Computed values

| compound | space group | system | theory | theoretical band gap [eV] | expt. |
|---|---|---|---|---|---|
| CaMg6La | P-6m2 | - | BEEF-vdW | 0.00 | - |
| β-cristobalite SiO2 | I-42d | -2.4% biaxial strain in the (100) plane | DD-r2SCANH | 10.72 | unstrained SiO2 (phase not stated): band gap 9.0 eV (300 K) |
| Y4BSeS2 | Imma | Imma order with 62% unlike pairs | HISS | 0.00 | - |
| tetragonal urea (CH4N2O) | - | at 4 GPa | GW (G0W0@HSE06) | 8.48 | CH4N2O (P-421m) at ambient pressure: optical gap 6.18 eV (optical data) |
| Ag3HgSe2 | R32 | - | r2SCAN-L | 0.00 | - |
| EuPd3B | Pm-3m | - | HISS | 0.00 | - |
| Au2InGaS4 | I-42m | - | PBE0 | 1.11 | - |
| Y3CoAl3Si2 | P-62m | +3% shear strain between [0001] and [1-100] | HSE06 hybrid DFT | 0.00 | - |
| Mg6SnO8 | Fm-3m | - | optB88-vdW | 4.03 | - |
| Mg2Pd2Ga | Immm | - | HSE06 hybrid DFT | 0.00 | - |
| Ti3Re8Al | P3m1 | on the lattice of Ti3Mn8Al | DFT (PBEsol) | 0.00 | - |
| AgPd5Cd2 | I4/mmm | - | HSE06 hybrid DFT | 0.00 | - |